DFT results

Crystal  Space group  System  Theory  Remark  Result  lab value
KGe<sub>3</sub>TaO<sub>9</sub>  P-6c2  gap: G0W0  G₀W₀@r²SCAN  -  calculated E<sub>g</sub>^dir (G0W0, no excitonic effects) 6.76 eV  -
zircon ThGeO<sub>4</sub>  -  -  r²SCAN  -  ion-clamped dielectric constant 3.73; min. optical phonon freq. 107 cm^-1; maximum zone-center phonon frequency with LO-TO splitting 832 cm^-1; spectral width with ε′ < 0 between 770 and 1250 cm⁻¹ 44 cm^-1  -
BaAu5  P6/mmm  -  GGA-PBEsol  -  density ρ 14.52 g/cm3; density of states at the Fermi level 0.46 per eV per atom  -
Ag<sub>3</sub>GeS<sub>3</sub>Cl  Cmc2<sub>1</sub>  -  r²SCAN, an upper bound  -  polarisation switching energy barrier E<sub>b</sub> 102.4 meV atom⁻¹  -
PtTmOS<sub>2</sub>Cl  P-3m1  -  Boltzmann equation in r²SCAN+rVV10  -  average κ<sub>L</sub> at room temperature (BTE, r2SCAN) 41.99 W/mK; smallest principal value of the lattice thermal conductivity tensor at room temperature from the Boltzmann transport equation with r²SCAN 0.62 W/mK; ratio of coherence conductivity κ<sub>c</sub> to total lattice thermal conductivity κ<sub>L</sub> at room temperature (BTE with the r2SCAN functional) 0.0 %; mean phonon Γ/ω (r2SCAN+vdW, 300 K) 0.5 %; lattice thermal conductivity anisotropy κ<sub>max</sub>/κ<sub>min</sub> at room temperature (dispersion-corrected r2SCAN) 101.0  -
HfCuSi2  P4/nmm  -  r²SCAN+rVV10, from the Fermi surface  -  mean plasma frequency 4.50 eV  -
Y<sub>3</sub>LiSiSe<sub>6</sub>S  P2<sub>1</sub>  -  r²SCAN+rVV10  -  largest squared coupling factor of the longitudinal thickness mode 22.5 %; maximum longitudinal piezoelectric strain coefficient 56.4 pC/N; piezoelectric coefficient e<sub>33</sub> along the direction of its maximum 1.98 C m⁻²; largest thin-film transverse piezoelectric coefficient e31,f 1.79 C m⁻²; maximum piezoelectric voltage constant g<sub>33</sub> 181.2 mV m/N; maximum energy harvesting figure of merit e<sub>31</sub>,f²/ε 13.7 GPa  -
V<sub>2</sub>ZrO<sub>6</sub>Br<sub>2</sub>  P-3m1  -  r²SCAN  -  magnetization M 0.00 μ_B/atom  -
Sc<sub>2</sub>LiO<sub>3</sub>  I4<sub>1</sub>/amd  wavelength: 633, thickness: 10  PBEsol, for the best-conducting or the mean polarisation  -  first plasmon energy E<sub>p</sub> (best-conducting or mean polarisation) 2.42 eV  -
BaKSiP<sub>2</sub>  Fmmm  gap: HSE06, wavelength: 589, thickness: 50  r²SCAN  -  calculated Kane parameter E<sub>p</sub> for the transition across the lowest direct bandgap 0.40 eV  -
RhCoCa<sub>2</sub>H<sub>6</sub>  Fm-3m  -  GGA-PBEsol  -  E<sub>f</sub> -0.57 eV/atom  -
KGeI<sub>3</sub>  Pnma  -  a symmetry test for piezoelectricity  -  maximum energy harvesting figure of merit e<sub>31</sub>,f²/ε 0.0 GPa; hydrostatic charge constant (d<sub>h</sub>) 0.0 pC/N; maximum shear-mode piezoelectric charge coefficient 0.0 pC/N; k²_max (thickness-shear mode) 0.0 %  -
BiSbTeSe<sub>2</sub>  R3m  -  r²SCAN+rVV10  without LO-TO splitting  top zone-centre optical mode 185 cm^-1  highest zone-centre phonon 186.6 cm⁻¹ (5 K, polarised Raman scattering)
ZnBaO<sub>2</sub>  Pnma  no spin  r²SCAN  -  density ρ 6.15 g/cm3; cohesive energy (E<sub>coh</sub>) 4.50 eV/atom  -
Li3Br2Cl  Cmc21  -  HSE  -  calculated smallest valence-to-conduction band separation at the same k-point 6.45 eV  -
AlMoSi  Fdd2  -  PBEsol, Reuss's bound at 300 K  -  bulk modulus in the Reuss approximation at room temperature calculated with the PBEsol functional 180.8 GPa  -
TaSrKO<sub>4</sub>  I4mm  -  r²SCAN  -  V/N 14.7 Å³/atom  -
SnZnPt  F-43m  -  r²SCAN+rVV10  -  V/N 19.3 Å³/atom  -
La<sub>3</sub>AgSiTe<sub>7</sub>  P6<sub>3</sub>  temperature: 300  Boltzmann equation in PET-MAD, on a structure that the potential relaxed and DFT didn't  -  isotropic average of the lattice thermal conductivity κ<sub>l</sub> at room temperature from MLP-based BTE calculations 1.01 W/mK; lattice thermal conductivity along the most conductive direction at room temperature from the Boltzmann transport equation with a machine-learned potential 1.18 W/mK; phonon thermal conductivity κ<sub>ph</sub> in the direction where it is lowest, from the Boltzmann equation with an ML potential at room temperature 0.93 W/mK; κ<sub>L</sub> anisotropy (max/min) at room temperature from the phonon BTE with an ML potential 1.26; average isotopically pure lattice thermal conductivity at room temperature (BTE, machine-learning potential) 1.03 W/mK; average phonon linewidth as a percentage of frequency at room temperature from a BTE calculation with a machine learning potential (MLP) 1.8 %  -
SrNiAsH2  P63/mmc  -  r²SCAN  -  magnetization M 0.00 μ_B/atom  -
Sr<sub>3</sub>OI<sub>4</sub>  P-1  -  r²SCAN+rVV10  -  E<sub>f</sub> -2.22 eV/atom  -
Li10Hf2MoN8  C2/m  -  r²SCAN  -  E<sub>f</sub> -1.04 eV/atom  -
α-Sr<sub>3</sub>P<sub>2</sub>O<sub>8</sub>  -  -  r²SCAN, of the electrons alone, at long wavelengths  -  birefringence 0.009; optical refractive index 1.726  -
BiNaRb<sub>2</sub>F<sub>6</sub>  Fm-3m  -  r²SCAN+rVV10  -  E<sub>f</sub> -2.87 eV/atom  -